Simulation summary

We ran HSE06@PBE on orthorhombic CdYCsSe3 [Cmcm, no. 63] (ε_biax = -2% in the (010) plane) and found that its calculated smallest direct gap is 2.910 eV. Measurements on CdYCsSe3 (Cmcm) find an optical gap of 2.54 eV (for light along the 11.1 Å axis, at an unstated temperature, by optical absorption, on a single crystal).
When a sheet of FeSe (+2% uniaxial strain along a shortest lattice vector) is calculated with DFT (LDA) (remark: doubtful), the density of states within about 0.2 eV of the Fermi level is 0.648 states/eV per atom, the energy relative to the unstrained cell is 2.046 meV/atom and the uniaxial stress, positive in tension is 0.984 N/m.
When monoclinic CrMo2W3N6 [C2/m, no. 12] (ε_biax = -1.2% in the (001) plane) is calculated with DFT-PBE, the density of states within about 0.4 eV of the Fermi level is 0.468 states/eV per atom, the spin polarisation near the Fermi level is 12.38 %, the largest spin moment on one atom is 1.847 μB, the energy relative to the unstrained cell is 6.759 meV/atom and the mean in-plane stress, positive in tension is -8.635 GPa.
We ran rVV10 on CdSn5S6 [Pm] and found that its volume is 25.1 Å³ per atom.
We ran HSEsol on orthorhombic ordered AlP0.5As0.5 [Pmn2_1, no. 31] (in the unit cell of Ga2PAs) and found that its calculated band gap is 2.31 eV.
We ran MACE-MPA-0 (machine-learned potential) on rhombohedral AuNa5Sb2 [R-3m, no. 166] and found that its shear modulus (Hill average) is 7.86 GPa, its Young's modulus (Hill average) is 21.23 GPa, its elastic constant C11 is 40.91 GPa, its elastic constant C12 is 20.34 GPa, its elastic constant C13 is 9.14 GPa and its elastic constant C33 is 52.74 GPa.
When rhombohedral ordered LiTa0.5Nb0.5O3 [R3, no. 146] (ε_biax = +0.75% in the (10-10) plane) is calculated with RPBE, the energy relative to the unstrained cell is 0.587 meV/atom and the mean in-plane stress, positive in tension is 1.019 GPa.
We ran MACE-MPA-0 (machine-learned potential) on tetragonal ScBa2SbO6 [P4/mmm, no. 123] (P4/mmm chemical order, 67% hetero-pairs) and found that its energy relative to the Fm-3m order is 41.39 meV/atom.
When antifluorite sodium oxide (uniaxially strained by +2.4% along [111]) is calculated with DFT-r2SCAN, the energy relative to the unstrained cell is 1.710 meV/atom and the uniaxial stress, positive in tension is 1.618 GPa.
When ScGa2AlO6 [R3] is calculated with MACE-MPA-0+D3(BJ) (machine-learned potential), the elastic constant C44 is 86.21 GPa, the Poisson's ratio (Hill average) is 0.300, the longitudinal speed of sound in a polycrystal is 7.900 km/s, the transverse speed of sound in a polycrystal is 4.224 km/s and the elastic Debye temperature is 654.3 K.
When orthorhombic titanium orthosilicate [Cmmm, no. 65] is calculated with DFT-r2SCAN, the calculated band gap is 1.55 eV.
We ran RPBE on orthorhombic Zn2MgSe3 [Imm2, no. 44] (uniaxially strained by +4.5% along [001]) and found that its mean electron effective mass is 0.13 electron masses.
When rhombohedral scandium aluminate [R32, no. 155] (ε_biax = -1.5% in the (10-10) plane) is calculated with DFT-PBE, the lattice constant c is 13.47 Å, the density is 3.954 g/cm³, the mean distance to the nearest neighbour is 1.947 Å, the shortest distance from Sc to its first shell of neighbours is 2.006 Å, the longest distance from Sc to its first shell of neighbours is 2.232 Å and the strain normal to the (10-10) plane is 1.169 %. As measured, unstrained ScAlO3 (perovskite, Pnma) has a density of 4.28 g/cm³.
We ran AM05 on tetragonal Ni6CoMn [P4/mmm, no. 123] (ε_biax = +1.6% in the (001) plane, all other strains zero) and found that its density of states at the Fermi level is 1.182 states/eV per atom, its spin polarisation near the Fermi level is -64.64 % and its largest spin moment on one atom is 3.157 μB.
We ran DFT-PBE on rock-salt germanium selenide [Fm-3m, no. 225] and found that its volume is 22.7 Å³ per atom. Experimentally, GeSe (Pnma) has a volume of 22.57 Å³/atom (diffraction).
We ran DFT-PBEsol on orthorhombic NiPtCoMn [Pmm2, no. 25] (ε_biax = -0.5% in the (100) plane) and found that its density of states within about 0.2 eV of the Fermi level is 1.172 states/eV per atom, its mean Fermi velocity is 2.237 10⁵ m/s, its spin polarisation near the Fermi level is -13.06 %, its largest spin moment on one atom is 3.174 μB, its energy relative to the unstrained cell is 1.031 meV/atom and its mean in-plane stress, positive in tension is -2.061 GPa.
We ran DFT-PBEsol on hexagonal SiN2O7 [P6_3/m, no. 176] and found that its density is 2.868 g/cm³, its mean distance to the nearest neighbour is 1.404 Å, its lattice constant a is 4.314 Å, its lattice constant c is 12.08 Å and its mean distance from the N site to its 4 nearest neighbours is 1.411 Å.
We ran DFT-PBE on CuPt-ordered Ga2PAs [R3m] (+2% uniaxial strain along [11-20], other dimensions held) and found that its energy relative to the unstrained cell is 3.394 meV/atom and its uniaxial stress, positive in tension is 2.567 GPa.
We ran DFT-PBEsol on trigonal AlMo2Zr3N6 [P3m1, no. 156] and found that its lattice constant a is 2.965 Å, its lattice constant c is 16.87 Å, its density is 7.455 g/cm³, its mean distance to the nearest neighbour is 2.181 Å, its shortest distance from N to its first shell of neighbours is 2.032 Å and its longest distance from N to its first shell of neighbours is 2.297 Å.
We ran DFT-PBE on orthorhombic Co2CuGe2 [Pmma, no. 51] and found that its lattice constant a is 5.011 Å, its lattice constant b is 3.875 Å, its lattice constant c is 6.677 Å, its density is 8.366 g/cm³, its mean distance to the nearest neighbour is 2.415 Å and its shortest distance from Ge to its first shell of neighbours is 2.378 Å.
We ran DFT-PBE on trigonal ordered In0.25Ga0.25Al0.5N [P3m1, no. 156] (ε_biax = +1% in the (0001) plane) and found that its hole mass (harmonic mean over directions) is 0.654 m_e, its energy relative to the unstrained cell is 2.586 meV/atom and its mean in-plane stress, positive in tension is 3.414 GPa.
We ran DFT-PBEsol on LiHgPO4 [Pnma] and found that its density is 5.939 g/cm³, its mean distance to the nearest neighbour is 1.731 Å, its lattice constant a is 10.99 Å, its lattice constant b is 6.404 Å, its lattice constant c is 4.805 Å and its mean distance from the Hg site to its 6 nearest neighbours is 2.369 Å.
When monoclinic ordered Hf0.25Zr0.75C [C2/m, no. 12] (ε_biax = +3% in the (010) plane, all other strains zero) is calculated with DFT-PBE, the mean distance to the nearest neighbour is 2.378 Å, the shortest distance from Zr to its first shell of neighbours is 2.383 Å and the longest distance from Zr to its first shell of neighbours is 2.432 Å.
We ran DFT (LDA) on tetragonal Ni3Fe2Mn [P4/mmm, no. 123] (ε_biax = -0.8% in the (001) plane) and found that its volume is 10.1 Å³ per atom.